Within WC, ordered Ge₁.₅Si₁.₅N₄ [P-6] is found to have a calculated maximum bandgap in the neighbourhood of the Fermi energy of 2.944 eV and a calculated HOMO-LUMO gap of 2.944 eV.
Within r2SCANh, the point defect Y_{Zr} (8-fold site) in Zr₃GeO₈ [I-42m] (1/6 substitution) is found to have a calculated maximum bandgap in the neighbourhood of the Fermi energy of 5.258 eV and a calculated HOMO-LUMO gap of 0.000 eV.
Within DFT (LDA), the point defect Cuᵢ× in Al₂GaP₂As [P3m1] (cell size N_atoms = 24) (remark: doubtful) is found to have a calculated maximum bandgap in the neighbourhood of the Fermi energy of 0.698 eV.
The point defect Seᵢ× in zinc selenide [P6₄22] (cell size N_atoms = 24) was studied in r2SCAN0, where its calculated maximum bandgap in the neighbourhood of the Fermi energy equals 1.720 eV and its calculated HOMO-LUMO gap equals 1.720 eV. Experimentally, undoped ZnSe (F-43m) has a band gap of 2.58 eV (298 K, direct).
Ge₇Si₅ [R3] was studied in SCAN, where its calculated maximum bandgap in the neighbourhood of the Fermi energy equals 0.510 eV and its calculated HOMO-LUMO gap equals 0.510 eV.
Within DFT (LDA), an atomically thin sheet of BiSnSbS₄ is found to have a calculated maximum bandgap in the neighbourhood of the Fermi energy of 0.621 eV and a calculated HOMO-LUMO gap of 0.621 eV.
Within PBE+D3(BJ), a neutral Se-on-S antisite in 2H-MoSSe [P63mc] (under +1.5% of biaxial strain in the (0001) plane, 24-atom cell) is found to have a calculated maximum bandgap in the neighbourhood of the Fermi energy of 0.638 eV and a calculated HOMO-LUMO gap of 0.638 eV. In the lab, MoSSe (Janus 1H monolayer, P3m1) shows an optical gap of 1.75 eV (monolayer, 77 K, photoluminescence).
Within DFT (PBEsol), SnHfSi₂O₈ [I-4m2] is found to have a calculated maximum bandgap in the neighbourhood of the Fermi energy of 2.897 eV and a calculated HOMO-LUMO gap of 2.897 eV.
Within hybrid DFT (HSE06), the copper indium gallium oxide Cu₂InGaO₄ [Pmma] is found to have a calculated maximum bandgap in the neighbourhood of the Fermi energy of 1.933 eV and a calculated HOMO-LUMO gap of 1.933 eV.
Within PBEsol0, the point defect v_{S}× (site 3 of 3) in cadmium zinc sulfide Cd₆ZnS₇ [R3] (cell size N_atoms = 28) is found to have a calculated maximum bandgap in the neighbourhood of the Fermi energy of 3.586 eV and a calculated HOMO-LUMO gap of 3.586 eV.
Within DFT (PBEsol), a neutral Sc vacancy in Sc2InGaN4 [R-3m] (32-atom cell) (remark: doubtful: the moment doesn't fit the electron count, so bands are partly filled on this k-mesh) is found to have a calculated maximum bandgap in the neighbourhood of the Fermi energy of 1.773 eV and a calculated HOMO-LUMO gap of 0.000 eV.
The point defect v_{Ta}× in M-type yttrium tantalate (cell size N_atoms = 24) was studied in DFT (PBEsol), where its calculated maximum bandgap in the neighbourhood of the Fermi energy equals 3.388 eV and its calculated HOMO-LUMO gap equals 0.125 eV. In experiments on undoped YTaO4 (C2/c), the band gap is 5.0 eV (transmittance).